Simulation summary

| Compound | Space group | Case | Method | Remark | Result | measured |
|---|---|---|---|---|---|---|
| C4H9Cl2F3O3PSeSb | P2_1/c | with the lattice vectors of C4H9Cl2F3O3PSSb | HSE06+D3(BJ) | - | computed minimum vertical band gap 4.596 eV; orientationally averaged effective hole mass (harmonic average) 2.914 mₑ | - |
| C6H3I2NSe3 | P-1 | uniaxially strained by +1.5% along [010] | rVV10 | - | computed minimum vertical band gap 0.310 eV | - |
| InAuGeSe4 | I-4 | - | DFT-HSE06 | - | computed minimum vertical band gap 1.433 eV; orientationally averaged effective hole mass (harmonic average) 0.527 mₑ | - |
| Li2SnF6 | P-31m | on the lattice of Li2PbF6 | PBEsol+SOC | - | computed minimum vertical band gap 5.076 eV | - |
| ordered ZnTe0.5S0.25Se0.25 | Cm | - | sX-LDA | - | computed minimum vertical band gap 1.665 eV; orientationally averaged effective hole mass (harmonic average) 0.368 mₑ | - |
| α-SeO2 | - | shear strain of +2.25% between the [110] and [001] directions | rev-vdW-DF2 | - | computed minimum vertical band gap 3.612 eV | - |
| PdPt5S12 | C2/m | uniaxially strained by +1.6% along [100] | HSE06+D3(BJ) | - | computed minimum vertical band gap 1.284 eV | - |
| ScKSe2 | P4/mbm | - | evGW0@r2SCAN | - | computed minimum vertical band gap 2.591 eV | - |
| NbBiO4 | Cmc2_1 | +1.5% (001) biaxial strain | r2SCAN+rVV10 | - | computed minimum vertical band gap 3.158 eV | unstrained NbBiO4 (P-1): band gap 3.36 eV (powder, diffuse reflectance) |
| ScOF | Pmmn | - | HSE06+D3(BJ) | - | computed minimum vertical band gap 6.518 eV | - |
| C2H12Ga2N2 | P2_1/c | shear strain of +0.75% between the [001] and [010] directions | HSE06+D3 | - | computed minimum vertical band gap 6.117 eV; total energy per atom referenced to zero strain -0.047 meV per atom; shear stress σs 0.079 GPa | - |
| PtFr2H4 | I4/mmm | - | DFT-HSE06 | - | computed minimum vertical band gap 3.442 eV; orientationally averaged effective hole mass (harmonic average) 5.229 mₑ; GH 4.77 GPa; Young's modulus E in the Hill approximation 12.68 GPa; elastic constant C11 15.52 GPa; elastic constant C12 9.91 GPa | - |
| BiSr5PO2 | Cm | with the lattice vectors of Ba5BiPO2 | DFT-HSE06 | - | computed minimum vertical band gap 1.362 eV; median ħω of optical transitions 3.548 eV | - |
| InBN2 | R3m | with the lattice vectors of GaBN2 | HSE06@PBE | - | computed minimum vertical band gap 2.821 eV | - |
| C4H6I2N2Zn | Cmcm | at 0.5 GPa | sX-LDA | - | computed minimum vertical band gap 4.628 eV | - |
| In2Ga2BAs5 | Cm | -2% uniaxial strain along [100] | DFT-HSE06 | - | computed minimum vertical band gap 1.027 eV; total energy per atom referenced to zero strain 4.040 meV per atom; σ (uniaxial, tension positive) -2.724 GPa | - |
| post-perovskite MgGeO3 | - | +0.5% (001) biaxial strain | DFT-HSE06 | - | computed minimum vertical band gap 4.637 eV | unstrained MgGeO3 (Pbca): optical gap 5.68 eV (polycrystal, 295 K, diffuse reflectance) |
| AuCsSe2 | P4/mbm | at 2 GPa | DFT-HSE06 | - | computed minimum vertical band gap 2.135 eV; orientationally averaged effective hole mass (harmonic average) 0.953 mₑ | - |
| Al2HfF8 | C2/m | +2% biaxial strain in (010), no Poisson relaxation | evGW@r2SCAN | - | computed minimum vertical band gap 7.707 eV | - |
| AgHBr2 | I4/mcm | - | WC | - | computed minimum vertical band gap 1.504 eV | - |
| Al2Ga4N5P | Cm | at 6 GPa | r2SCAN0 | - | computed minimum vertical band gap 2.105 eV; median ħω of optical transitions 9.045 eV | - |
| Ta4SrO11 | P6_322 | +2% strain along the [1-100] axis, no transverse cell relaxation | DFT-HSE06 | - | computed minimum vertical band gap 5.146 eV | - |
| ZnTe | P6_3/mmc | input structure: Cmcm, No. 63 | DFT-r2SCAN | doubtful: it relaxed to a cell whose proportions differ from the given one's by over 8% | computed minimum vertical band gap 0.303 eV | ZnTe (cubic, F-43m): band gap 2.26 eV (300 K) |
| MgLaLuO4 | Aem2 | at 4 GPa | SCAN | - | computed minimum vertical band gap 4.434 eV | - |